Computed values

When Co1 Mo2 in Fm-3m, No. 225 (at 1.5 GPa) is calculated with LDA, the N(E) within ~0.2 eV of EF is 1.242 states/eV per atom and the avg. Fermi velocity vF is 3.472 10⁵ m/s. We ran PBE on S2 Sn1 Te2 W1 in P3m1, No. 156 and found that its N(E) within ~0.2 eV of EF is 0.564 states/eV per atom. We ran LDA on Pb1 S1 Se1 Sn1 in P3m1, No. 156 (on the lattice of ZnPbSSe) and found that its N(E) within ~0.2 eV of EF is 0.212 states/eV per atom and its avg. Fermi velocity vF is 3.690 10⁵ m/s. When rock-salt TaN is calculated with revPBE (remark: doubtful), the N(E) within ~0.2 eV of EF is 0.382 states/eV per atom. When Ba2 Hf2 Se3 Te3 in P-6m2, No. 187 (at 4 GPa) is calculated with MS2, the N(E) within ~0.2 eV of EF is 0.292 states/eV per atom. When Ge1 In1 O1 Sc1 in R-3m, No. 166 is calculated with LAK, the N(E) within ~0.2 eV of EF is 0.331 states/eV per atom. We ran PBE on Nb6PtAl in Pm-3 (on the lattice of Mo6PtAl) (remark: doubtful) and found that its N(E) within ~0.2 eV of EF is 1.389 states/eV per atom. We ran PBE+D3(BJ) on ordered TiS1.5Te0.5 in P3m1, No. 156 and found that its N(E) within ~0.2 eV of EF is 0.646 states/eV per atom. We ran optB88-vdW on Mo (+0.75% biaxial strain in the (001) plane) and found that its N(E) within ~0.2 eV of EF is 0.643 states/eV per atom and its avg. Fermi velocity vF is 7.890 10⁵ m/s. When Cu2 Sb2 Sr1 in P4/nmm, No. 129 (-1% biaxial strain in the (001) plane) is calculated with PBEsol, the N(E) within ~0.2 eV of EF is 0.283 states/eV per atom, the strain energy Es is 1.394 meV/atom and the mean in-plane stress σ∥ (positive = tensile) is -0.995 GPa. We ran TPSS on Cu5 Pt1 in R-3m, No. 166 and found that its N(E) within ~0.2 eV of EF is 0.429 states/eV per atom. When Al5 Cu3 Ni2 in P4/mmm, No. 123 (+1.5% shear strain between [001] and [100]) is calculated with PBE, the N(E) within ~0.2 eV of EF is 0.225 states/eV per atom, the strain energy Es is 0.850 meV/atom and the shear stress σs is 1.493 GPa. When Mn in Im-3m, No. 229 is calculated with r2SCAN (remark: not the ground state), the N(E) within ~0.2 eV of EF is 1.567 states/eV per atom, the avg. Fermi velocity vF is 3.834 10⁵ m/s, the spin polarization near the Fermi level is -10.75 % and the highest spin moment of any atom is 2.543 Bohr magnetons. As measured, Mn (I-43m) has an ordered moment of 1.9 μB (for Mn). We ran PBE on Cu2ZnHfO4 in P-3m1 and found that its N(E) within ~0.2 eV of EF is 0.565 states/eV per atom, its spin polarization near the Fermi level is -17.26 % and its highest spin moment of any atom is 0.078 Bohr magnetons. When SbBN2 in Pmmn is calculated with rev-vdW-DF2, the N(E) within ~0.2 eV of EF is 0.249 states/eV per atom. When an isolated sheet of Mo1 S4 Zr1 is calculated with revPBE (remark: doubtful), the N(E) within ~0.2 eV of EF is 0.576 states/eV per atom.